Calculated properties

crystal  symmetry  functional  remark  result  experiment
Ba3VO5  I4/mcm  PBEsol+U  has imaginary modes  ion-clamped dielectric constant 4.48; optical refractive index 2.12; optical birefringence 0.004; sub-gap reflectivity R 0.128; αe 19.5 Å³ per formula unit; largest ωLO among the polar modes 806 cm-1  -
BaSrAuSb  No. 216  DFT-HSE06  -  ion-clamped dielectric constant 16.4; optical refractive index 4.06; optical birefringence 0.000; sub-gap reflectivity R 0.365; αe 25.9 Å³ per formula unit  -
calciborite (CaB2O4)  -  DFT-r2SCAN  -  ion-clamped dielectric constant 2.76; lattice contribution to the permittivity ε_latt 4.41; optical refractive index 1.66; optical birefringence 0.084; sub-gap reflectivity R 0.062; αe 6.39 Å³ per formula unit  -
CuZn2AlSe4  I-42m  DFT-HSE06  -  ion-clamped dielectric constant 6.21; optical refractive index 2.49; optical birefringence 0.003; sub-gap reflectivity R 0.183; αe 26.9 Å³ per formula unit  -
LiFe2F6  P42/mnm  r2SCAN+U and HSE06  has imaginary modes  ion-clamped dielectric constant 6.99; optical refractive index 2.64; optical birefringence 2.496; sub-gap reflectivity R 0.204; αe 15.8 Å³ per formula unit; largest ωLO among the polar modes 602 cm-1  -
hexagonal CsCdCl3  P63/mmc  DFT-HSE06  -  ion-clamped dielectric constant 3.02; optical refractive index 1.74; optical birefringence 0.015; sub-gap reflectivity R 0.073; αe 13.9 Å³ per formula unit  refractive index = 1.75 (at 589 nm, along c, grain immersion in white light)
Ca2Ag3TaO6  No. 12  DFT-HSE06  -  ion-clamped dielectric constant 4.37; optical refractive index 2.09; optical birefringence 0.035; sub-gap reflectivity R 0.125; αe 23.2 Å³ per formula unit  -
Cu2FeF9  P-3m1  r2SCAN+U and HSE06  -  ion-clamped dielectric constant 3.72; lattice contribution to the permittivity ε_latt 3.63; optical refractive index 1.93; optical birefringence 0.010; sub-gap reflectivity R 0.101; αe 18.2 Å³ per formula unit  -